First-principles data

[DFT-PBEsol] Mn2FePtNi12 [Pmmm]: maximum distance from Fe to its first-shell neighbors = 2.489 Å
[DFT-PBEsol] Na3V6N11 [P4bm], external pressure of 2.5 GPa: hole effective mass (harmonic mean over directions) = 1.568 m_e
[PBE+D4] Sb2O3 [Fdd2], on the lattice of Au2O3: theoretical E_gap = 0.94 eV; vs measured: unstrained Sb2O3 (senarmontite, Fd-3m): band gap = 4.2 eV
[DFT-PBE] LaZn [Pm-3m]: average volume per atom = 26.6 A^3/atom; vs measured: volume = 26.37 Å³/atom (diffraction)
[HSE06@PBE] Al4TeSe2S [P3m1]: theoretical direct gap Eg,dir = 1.982 eV
[DFT-PBE] In5GaP6 [Pm]: theoretical direct gap Eg,dir = 0.471 eV
[WC] 2H-CuGaO2 [P63/mmc], +3% biaxial strain in the (0001) plane: electron effective mass m* = 0.48 m_e
[DFT-PBEsol] FePtB [Ima2], in the unit cell of FeNiB: D(E) averaged from about 0.2 eV below to about 0.2 eV above EF = 0.765 states/eV per atom, spin polarization near the Fermi level = -34.66 %, maximum local spin moment = 1.331 μ_B